First-principles data

HgMg2Te3 [Imm2, orthorhombic]; r²SCAN; volume per atom 34 Å3/atom
SrGaSiH [P3m1, trigonal], ε_biax = +2.4% in the (10-10) plane; HSE; volume per atom 19 Å3/atom; vs observed: unstrained SrGaSiH (P3m1): volume 19.00 Å³/atom (diffraction)
Ti5Ni6Al [Immm, orthorhombic]; r²SCAN; ΔHf -0.4 eV per atom
Sc2PdSi2 [C2/m, monoclinic]; GGA-PBEsol; bulk modulus K 125 GPa
Tl2Ag2SeS [I-4m2, tetragonal]; GGA-PBEsol; ΔHf -0.2 eV per atom
BaNi3 [R-3m, rhombohedral]; AM05; near-Fermi-level density of states (DOS, window half-width ≈ 0.2 eV) 1.030 states/eV per atom; mean Fermi speed 2.515 10⁵ m/s
CaScAl6 [P4/mmm, tetragonal]; PET-OMat-S (machine-learned potential) (remark: without LO-TO splitting); highest phonon wavenumber at q = 0 (without LO–TO splitting) 313 cm-1
Pd3Ni3GeSi5 [P4mm, tetragonal]; HSE12s; computed band-gap energy 0.0 eV